First-principles data

Within GFN1-xTB (tight binding), cubic Cu (copper) [No. 225] (at 12 GPa) is found to have a volume per atom of 12.4 Å³ per atom. Measurements on Cu (Fm-3m) at ambient pressure find a volume of 11.81 Å³/atom (diffraction).

Within r2SCAN+D3(BJ), monoclinic Zr4Se5S3 [No. 8] is found to have a mean distance between the zirconium site and the 6 closest atoms of 2.663 Å.

Within PBEsol, trigonal CoAl2 [No. 164] is found to have a net magnetic moment μ of 0.13 μ_B/atom.

Within PBE, CaBeCoGe2 [P4/nmm] is found to have a net magnetic moment μ of 0.00 μ_B/atom.

Within r2SCAN, rhombohedral Zr4Pt3NiGe4 [No. 160] is found to have a volume per atom of 18.9 Å³ per atom.

monoclinic Ta4WTi2C7 [No. 8] (-2.4% biaxial strain in the (001) plane) was studied in r2SCAN, where its cell parameter a equals 13.31 Å, its b-axis length equals 3.047 Å, its length of lattice vector c equals 7.728 Å, its ρ equals 12.37 g/cm³, its average distance from each atom to its closest neighbor equals 2.140 Å and its shortest bond length from Ta to its first coordination sphere equals 2.137 Å.

Within MACE-MPA-0 (machine-learned potential), tetragonal Cs2CuBiCl6 [No. 123] is found to have a softest optical mode frequency at q = 0 (negative if unstable) of -98.65 cm-1.

monoclinic HfWN [No. 8] was studied in WC, where its electronic density of states near the Fermi level (within about 0.2 eV) equals 0.320 states/eV per atom.

Within PBE, La2AlLuO6 [Pm] (+0.8% biaxial strain in the (001) plane) is found to have an average electron effective mass of 0.53 m_e.

Within r2SCAN, trigonal HgZn3Se4 [No. 156] is found to have a softest optical mode frequency at q = 0 (negative if unstable) of 25.75 cm-1.

cubic Cd3Zn3P4 [No. 215] was studied in PBE, where its ρ equals 5.099 g/cm³, its average distance from each atom to its closest neighbor equals 2.568 Å, its cell parameter a equals 5.982 Å and its mean distance between the cadmium site and the 4 closest atoms equals 2.683 Å.

Within r2SCAN, orthorhombic KLuTi2O6 [No. 38] is found to have a directionally averaged hole effective mass (harmonic mean) of 1.458 m_e.

Within rev-vdW-DF2, rhombohedral PbTiS3 [No. 160] is found to have a formation energy per atom of -0.98 eV atom⁻¹.

Within PET-OMat-S (machine-learned potential), cubic LiMgPdSn [No. 216] is found to have an incompressibility of 73 GPa.

Within revPBE, tetragonal SrCaTi2O6 [No. 123] (on the lattice of SrCaZr2O6) (remark: doubtful) is found to have an average electron effective mass of 0.68 m_e.

fcc aluminium was studied in PBEsol, where its cell parameter a equals 4.015 Å, its ρ equals 2.769 g/cm³, its average distance from each atom to its closest neighbor equals 2.839 Å and its shortest interatomic distance involving Al equals 2.839 Å. In experiments on it, a = 4.05 Å (fcc, 298 K, X-ray diffraction) and the density is 2707 kg/m³ (293 K, 99.5% pure).